Calculated properties

GGA-PBE gives Cr₂SO₉ (Cmmm, #65) a net magnetic moment μ of 0.03 μB per atom.

GGA-PBEsol predicts that a two-dimensional crystal of ZrPtS₂Se₂ has a calculated minimum vertical band gap of 1.017 eV.

GGA-PBE predicts that AlNbCo₆ intermetallic (P4/mmm, #123) has a net magnetic moment μ of 0.22 μB per atom.

r²SCAN+rVV10 gives WMoIrO₉ (tungsten molybdenum iridium oxide) (P4mm, #99) (remark: doubtful: it includes the strain energy of another functional's geometry) an enthalpy of formation of -1.58 eV per atom.

r2SCAN meta-GGA gives TiSF₂ (P4/mmm, #123) a polycrystalline shear modulus in the Voigt-Reuss-Hill approximation of 55.84 GPa, a Young's modulus E in the Hill approximation of 142.3 GPa, an elastic stiffness constant C11 of 252.9 GPa, an elastic stiffness constant C12 of 15.98 GPa and an elastic stiffness constant C13 of 25.37 GPa.

GFN1-xTB (tight binding) predicts that Ga₃AlIn₂N₆ (gallium aluminum indium nitride) (P31m, #157) (+3% [11̄00] uniaxial strain) has a mean atomic volume of 14.3 Å^3/atom.

r2SCAN meta-GGA gives ZrTa₂C₃ (zirconium tantalum carbide) (C2/c, #15) a mean atomic volume of 11.7 Å^3/atom.

GGA-PBE predicts that ZnSiBi₂ (P3m1, #156) (same cell size and shape as ZnSiSb₂) has a ⟨dNN⟩ of 2.623 Å and a Bi-site bond length averaged over the 4 nearest neighbours of 2.657 Å.

PET-OMAD-S+D3(BJ) (machine-learned potential) gives BiSbSe2Te (R3m) an enthalpy of formation of -0.27 eV per atom.

As measured, C (Fd-3m) has a volume of 5.67 Å³/atom (293 K, diffraction). SevenNet-0 (machine-learned potential) gives 4H diamond (carbon) (P6₃/mmc, #194) a mean atomic volume of 5.7 Å^3/atom.

PBE+D3(BJ) predicts that Hg₄Sb (mercury antimonide) (R3̄m, #166) has a DOS within ~0.2 eV of EF of 0.372 states/eV per atom.

LAK predicts that YNi4B (P6/mmm) (remark: doubtful: it includes the strain energy of another functional's geometry) has an enthalpy of formation of -0.34 eV per atom.

MACE-MPA-0 (machine-learned potential) gives sodium manganese trifluoride (Pm3̄m, #221) (remark: not the ground state; without LO-TO splitting) a maximum zone-center phonon frequency (no LO-TO splitting) of 460 cm⁻¹.

GGA-PBEsol gives Ga2Al2SnO8 (C2/m) (+2% biaxial strain in the (001) plane) a longest Al bond length in the first coordination shell of 2.063 Å and a (001) out-of-plane strain of -1.216 %.

GGA-PBE predicts that Be3In (P-6m2) (on the lattice of Be3Al) has a DOS within ~0.2 eV of EF of 0.269 states/eV per atom and an avg. Fermi velocity vF of 9.169 10⁵ m/s.

GGA-PBE predicts that Mo₃Cr₃Si₂ (molybdenum chromium silicide) (R32, #155) has a mean atomic volume of 13.3 Å^3/atom.